Q: What does PBEsol give for InBN$_{2}$ (Cm) (+3% uniaxial strain along [010])?
A: The strain-induced change in total energy is 14.23 meV per atom and the uniaxial stress (tension positive) is 13.39 GPa.

Q: What does PBE give for Sr$_{2}$ZrTiO$_{6}$ (Amm2) (started as Cm)?
A: The relative total energy (Amm2 phase taken as zero) is 0.00 meV per atom.

Task: estimate the vdW-DF-cx result for SnO (Fm$\bar{3}$m).
Answer: formation energy from the elements -1.1 eV atom⁻¹
In experiments on SnO (P4/nmm), the formation enthalpy is -285.8 kJ/mol (298 K).

Q: What does PBE+U give for Ba2YMn4O8 (barium yttrium manganese oxide) (No. 65)?
A: The formation energy from the elements is -2.5 eV atom⁻¹.

Task: estimate the GLLB-SC result for Sc$_{2}$Ge$_{2}$Te$_{5}$ (P$\bar{3}$m1).
Answer: harmonic average of the effective mass of holes over crystal directions 0.539 m_0

Task: estimate the MACE-MPA-0 (machine-learned potential) result for CoPd$_{3}$SiGe$_{3}$ (Pm).
Answer: formation energy from the elements -0.4 eV atom⁻¹

Task: estimate the MACE-MPA-0 (machine-learned potential) result for Au2BiScO4 (P-3m1).
Answer: mean atomic volume 16 Å³ per atom

Q: What does HSE06 give for SnGe3Br8 (P-6m2)?
A: The calculated direct gap E$_{g}$,dir is 2.912 eV.

Task: estimate the PBEsol result for SnSiGe$_{2}$ (Pm) (+1.5% biaxial strain in the (100) plane).
Answer: D(E) averaged from about 0.4 eV below to about 0.4 eV above E$_{F}$ 0.082 states/eV per atom

Task: estimate the PBE result for IrAg (R$\bar{3}$m) (remark: doubtful).
Answer: D(E) averaged from about 0.2 eV below to about 0.2 eV above E$_{F}$ 1.183 states/eV per atom

Q: What does r²SCAN give for Sc$_{2}$InN$_{3}$ (Immm)?
A: The lowest zone-center optical phonon frequency (negative if imaginary) is 141.1 cm-1, the average high-frequency dielectric constant is 8.393 and the directionally averaged long-wavelength refractive index is 2.897.

Task: estimate the rSCAN result for Ga$_{3}$AlP$_{4}$ (Amm2) (at 3 GPa).
Answer: mean atomic volume 20 Å³ per atom

Task: estimate the revTPSS result for BaSrZr$_{2}$O$_{6}$ (Pm) (on the lattice of BaSrTi2O6).
Answer: calculated direct gap E$_{g}$,dir 3.677 eV

Q: What does PBEsol give for Mn$_{2}$GaAlGe$_{2}$ (P4mm) (-2.4% biaxial strain in the (110) plane)?
A: The electronic DOS g(E$_{F}$) is 0.750 states/eV per atom, the spin polarisation in the vicinity of the Fermi level is -71.81 %, the maximum local spin moment is 1.579 Bohr magnetons and the direction-averaged in-plane stress σ$_{ip}$ (positive for tension) is -6.719 GPa.

Q: What does optB86b-vdW give for Ge$_{3}$C (R3m) (remark: doubtful: it includes the strain energy of another functional's geometry)?
A: The formation energy from the elements is 0.6 eV atom⁻¹.

Q: What does PBE give for YBiCr$_{2}$O$_{6}$ (R3) (+3.6% biaxial strain in the (0001) plane, other dimensions held)?
A: The mean NN distance is 2.124 Å, the shortest bond length from Cr to its first coordination sphere is 2.032 Å and the maximum first-shell bond length around chromium is 2.201 Å.

Q: What does PBEsol give for SnMgO$_{2}$ (P4mm) (at 4 GPa)?
A: The calculated direct gap E$_{g}$,dir is 1.487 eV.

Task: estimate the HSE06 result for 1T-CrTe$_{2}$.
Answer: net magnetization 0.9 μB per atom
In the lab, it shows a saturation moment per atom of 0.5667 μB.

Task: estimate the PBE+U result for rutile VO$_{2}$.
Answer: D(E) averaged from about 0.2 eV below to about 0.2 eV above E$_{F}$ 0.599 states/eV per atom, spin polarisation in the vicinity of the Fermi level 100 % and maximum local spin moment 1.174 Bohr magnetons

Q: What does LDA give for WC (R3m)?
A: The D(E) averaged from about 0.2 eV below to about 0.2 eV above E$_{F}$ is 0.427 states/eV per atom and the ⟨v$_{F}$⟩ is 4.438 10⁵ m/s.

Q: What does rSCAN give for RbCl (Pm-3m) (-2.4% biaxial strain in the (110) plane)?
A: The strain-induced change in total energy is 5.904 meV per atom and the direction-averaged in-plane stress σ$_{ip}$ (positive for tension) is -1.176 GPa.

Q: What does HSE06@PBE give for BaPbHf$_{2}$O$_{6}$ (Pmm2) (+0.8% uniaxial strain along [001])?
A: The calculated direct gap E$_{g}$,dir is 5.022 eV.

Task: estimate the rev-vdW-DF2 result for Sb$_{2}$Se$_{3}$ (C2/m).
Answer: calculated direct gap E$_{g}$,dir 0.176 eV
In the lab, Sb2Se3 (Pnma) shows a smallest direct gap of 1.22 eV.

Q: What does rigid-ion Morse (force field) give for GeSi$_{3}$O$_{8}$ (Cmmm) (+0.8% biaxial strain in the (001) plane)?
A: The strain-induced change in total energy is 1.444 meV per atom and the direction-averaged in-plane stress σ$_{ip}$ (positive for tension) is 3.260 GPa.